DFT results

compound & space group & system & method & calculated smallest direct gap [eV] & experiment \\
\hline
lithium hexafluoroarsenate (LiAsF$_{6}$) & R-3, rhombohedral & - & HSE06@PBE & 7.440 & - \\
Li$_{2}$TaNbO$_{6}$ & C2, monoclinic & - & HSE06@PBE & 5.809 & - \\
Ba$_{3}$ZnP$_{2}$S & P4/mmm, tetragonal & pressurized to 0.5 GPa & PBE0 & 2.155 & - \\
GeY2Sb2Te7 & P3m1 & +3% biaxial strain in the (0001) plane, other dimensions held & HSE06@PBE & 0.804 & - \\
ordered Ga$_{0.6}$Al$_{0.4}$P & R3m, rhombohedral & - & DFT-r2SCAN & 2.249 & - \\
calcium carbonate (CaCO$_{3}$) & Pnma, orthorhombic & - & PBE+D4 & 4.706 & - \\
SiP2O7 & P21/c & - & HSE06@PBE & 7.433 & - \\
BaSrZr$_{2}$O$_{6}$ & Cmmm, orthorhombic & - & DFT-r2SCAN & 3.922 & - \\
ordered Ga$_{1.5}$Al$_{0.5}$O$_{3}$ & Cm, monoclinic & +2% [010] uniaxial strain & DFT-PBEsol & 2.592 & Ga1.5Al0.5O3 (alloy, monoclinic beta, C2/m): band gap = 5.15 eV (film, XPS energy loss onset) \\
GeSiN$_{2}$O & Cm, monoclinic & (001)-plane biaxial strain: -2.4% & SCAN & 4.893 & - \\
Bi$_{2}$InSbTe$_{6}$ & - & ultrathin sheet, +0.5% in-plane biaxial strain & DFT-PBE & 0.886 & - \\
silicon dioxide (SiO$_{2}$) & P6$_{3}$22, hexagonal & - & DFT-PBEsol & 5.912 & SiO2 (P42/mnm): optical gap = 8.75 eV (single crystal, 290 K, optical absorption threshold) \\